[DFT (r2SCAN)] Cs1 Dy1 Te3 Zn1 (Cmcm, orthorhombic): lattice constant b = 17.084 Å, c = 11.697 Å [observed: a = 4.384, b = 16.709, c = 11.619 Å (153 K, diffraction, on the paper's own axes)]
[DFT (r2SCAN)] YCd4O(BO3)3 (Cm): lattice constant b = 15.725 Å, c = 3.490 Å, β angle = 99.98 °
[DFT-PBE] Na1 Sb1 (P21/c, monoclinic): lattice constant b = 6.413 Å, c = 12.562 Å, β angle = 117.38 ° [observed: a = 6.8, b = 6.34, c = 12.48 Å (experimental cell quoted from Crystal Structures 1, on the paper's own axes)]